Calculated properties

Crystal & Space group & Functional & Remark & Result & experiment \\
\hline
monoclinic ZnAs$_{2}$ & - & RPBE & - & V/N 25 Å³/atom & volume = 23.29 Å³/atom (diffraction) \\
TbVO4 & I41/amd & r²SCAN+D4 & - & compression modulus 145 GPa & bulk modulus = 122 GPa (zircon, powder, 300 K, high-pressure synchrotron XRD) \\
hcp Co & P6$_{3}$/mmc & OFR2 & - & longitudinal sound velocity 6.47 km/s; S-wave velocity V$_{S}$ 3.45 km/s; Debye temperature θ$_{D}$ 523 K & longitudinal speed of sound = 5.827 km/s (298 K), transverse speed of sound = 3037 m/s (hcp, polycrystal), Debye temperature = 385 K (hex) \\
rock-salt NaBr & Fm-3m & PET-OMAD, harmonic, on a structure that the potential relaxed and DFT didn't & - & TO phonon frequency at Γ 136 cm^-1 & zone-centre TO phonon = 134 cm⁻¹ (infrared reflectivity oscillator fit) \\
α-Bi$_{2}$Se$_{3}$ & - & optB88-vdW & - & formation enthalpy -0.4 eV/atom & formation enthalpy = -139 kJ/mol, or -0.289 eV per atom (at 298 K, by electromotive force measurements) \\
D022 Ni$_{3}$V & - & BLYP & - & V/N 12 Å³/atom & volume = 11.14 Å³/atom (diffraction) \\
Sn$_{2}$Ir & Fm$\bar{3}$m & DFT-PBE & - & V/N 22 Å³/atom & volume = 21.22 Å³/atom (diffraction) \\
vacancy-ordered double perovskite SnRb$_{2}$Br$_{6}$ & - & DFT-PBEsol & - & V/N 33 Å³/atom & - \\
Mn$_{2}$BaP$_{2}$ & I4/mmm & B3LYP & - & calculated E$_{gap}$ 1.7 eV & - \\
Pt$_{5}$Se$_{4}$ & P2$_{1}$/c & LAK & - & formation enthalpy -0.4 eV/atom & formation enthalpy = -0.305 eV/atom (298 K) \\
CaAl$_{2}$Si$_{2}$O$_{7}$(OH)$_{2}$·H$_{2}$O & Cmcm & vdW-DF-cx & - & length of lattice vector a 5.835 Å; unit-cell parameter b 8.836 Å; cell length c 13.166 Å & a = 5.852, b = 8.797, c = 13.126 Å (296 K, diffraction, on the paper's own axes) \\
perovskite CoKF$_{3}$ & Pm$\bar{3}$m & PBEsol, harmonic, on the crystal relaxed again in that & without LO-TO splitting & highest-frequency Γ mode without LO–TO splitting 424 cm^-1 & highest zone-centre phonon = 422.9 cm⁻¹ (infrared reflectivity fit) \\
tetragonal SrC2 & I4/mmm & OFR2 & - & V/N 19 Å³/atom & volume = 19.09 Å³/atom (diffraction) \\
B33 PdZr & - & r²SCAN0 & - & length of lattice vector a 3.317 Å; unit-cell parameter b 10.451 Å; cell length c 4.337 Å & - \\
SrHI3O9 & P21/c & BEEF-vdW & - & calculated E$_{gap}$ 3.4 eV & - \\
Bi$_{2}$Ge$_{3}$O$_{9}$ & P6$_{3}$/m & RPBE & - & elastic stiffness c33 41.1 GPa; elastic stiffness c44 15.5 GPa; elastic stiffness c66 31.7 GPa & - \\